When PtF₂ (platinum difluoride) [P4₂/mnm, no. 136] is calculated with r2SCAN meta-GGA, the theoretical bandgap energy is 1.86 eV.
We ran PBEsol, for the best-conducting or the mean polarisation on ScAgSb2 [P4/nmm] (wavelength: 1550, thickness: 10) (remark: above a zero of ε1 at 1.84 eV that is too damped to count) and found that its energy of the lowest-lying plasmon mode for the most conducting or the mean polarization is 15.41 eV.
When LiTlTe [P4/nmm, no. 129] is calculated with HSE06 hybrid DFT, the theoretical minimum vertical gap between the valence and conduction bands is 1.97 eV.
When LiPt₂Zn [Fm3̄m, no. 225] is calculated with phonons alone in r2SCAN, at 300 K, the electron mean free path λ (300 K) is 30.3 nm.
When CsNb2HO5 [I41md] is calculated with r2SCAN meta-GGA, the E_f is -2.43 eV per atom.
When Pb₂MgTeO₆ [R3̄, no. 148] is calculated with r2SCAN meta-GGA, the E_f is -1.62 eV per atom.
We ran r2SCAN+rVV10 on Li₃NbO₄ (lithium orthoniobate) [C2/m, no. 12] and found that its total magnetic moment per atom is 0.00 μB/atom.
When IrAs₂ (iridium diarsenide) [Pa3̄, no. 205] is calculated with r2SCAN meta-GGA, the E_f is -0.36 eV per atom.
We ran rev-vdW-DF2 on Na₃HS [Cmcm, no. 63] and found that its total magnetic moment per atom is 0.00 μB/atom.
We ran a learned potential, quasi-harmonic to first order, on a structure that the potential relaxed and DFT didn't on HoPd₆Ge₃ [P6̄m2, no. 187] and found that its αc (300 K, MLIP) is 12.9 ppm/K.
When EuCl₅ [Cmmm, no. 65] is calculated with DFT-LDA, the TDDFT absorption depth at 30.4 nm is 68.9 nm, the TDDFT absorption depth at 58.4 nm is 11.4 nm, the TD-DFT reflectivity R at λ = 30.4 nm is 0.44 %, the TD-DFT reflectivity R at λ = 58.4 nm is 8.0 % and the 1/e absorption depth at 30.4 nm normalised to that at 58.4 nm is 6.0.
We ran r2SCAN meta-GGA on La₂BeO₄ [P2₁/c, no. 14] and found that its atomic volume is 12.8 A^3/atom.
We ran r2SCAN meta-GGA on Li₂Pt₂ZnGe₂ [Pmm2, no. 25] and found that its flat-surface solar absorptance is 25 %, its quasi-static Q_LSPR (−ε1/ε2) at 633 nm is 2.36, its spectral reflectance at 633 nm is 82 %, its visible light transmittance of a film 10 nm thick is 56 %, its 633 nm reflectivity contrast between light polarizations is 4 points and its middle principal plasma frequency normalised by the highest is 0.98.
We ran r2SCAN meta-GGA on YThB2N2 [Amm2] and found that its electrical resistivity at 300 K is 11.4 μΩ-cm.
We ran G0W0 with spin-orbit coupling on TlSbO₃ [P3̄1c, no. 163] and found that its theoretical bandgap energy is 4.43 eV.
Measurements on NaBO2 (R-3c) find a volume of 11.08 Å³/atom (diffraction) and a formation enthalpy of -977 kJ/mol (298 K). When NaBO₂ (sodium metaborate) [P2₁/c, no. 14] is calculated with a learned potential, on a structure that the potential relaxed and DFT didn't, the equilibrium volume V0 from ML force field relaxation only (no DFT relaxation) is 12.70 A^3/atom, the energy of formation ΔEf from a machine-learned interatomic potential at the geometry optimized with that potential rather than DFT is -2.502 eV per atom and the MLIP energy above competing phases (MLIP-relaxed structure, no DFT relaxation) is 44 meV per atom.
When LiInP₂O₇ (lithium indium diphosphate) [P2₁, no. 4] is calculated with r2SCAN, static, by perturbation theory, the powder-averaged static SHG coefficient is 0.16 pm/V and the static SHG d_max (parallel polarizations) is 0.23 pm/V.
We ran r2SCAN+rVV10 on KH₂SI [Pmma, no. 51] and found that its atomic volume is 29.4 A^3/atom.
When rock-salt SrS [Fm-3m] is calculated with optB86b-vdW, the total magnetic moment per atom is 0.00 μB/atom.
We ran rev-vdW-DF2 on PbGa₂Br₈ [C2/m, no. 12] and found that its crystal density is 4.29 g cm⁻³ and its formation energy with respect to competing phases is 1 meV per atom.
We ran r2SCAN meta-GGA on Ca₂Pd₂Al [C2/c, no. 15] and found that its crystal density is 4.91 g cm⁻³, its formation energy with respect to competing phases is -43 meV per atom, its atomisation energy per atom is 3.98 eV per atom and its total DOS at the Fermi energy is 0.29 per eV per atom.
Measurements on BiPO4 (monoclinic, P21/c) find a formation enthalpy of -1173 kJ/mol. When BiPO₄ (bismuth phosphate) [I4₁/a, no. 88] is calculated with r2SCAN+rVV10, the E_f is -2.11 eV per atom.
When Ac(CN₂)Cl [P2₁/m, no. 11] is calculated with r2SCAN meta-GGA, the clamped-ion dielectric permittivity ε(∞) is 3.97, the lowest Γ-point optical vibrational wavenumber is 60 cm⁻¹ and the highest Γ-point phonon frequency including LO–TO splitting is 2175 cm⁻¹.
We ran r2SCAN meta-GGA on RbK₂TbCl₆ [R3, no. 146] and found that its shear modulus μ is 6 GPa and its Young's modulus is 16 GPa.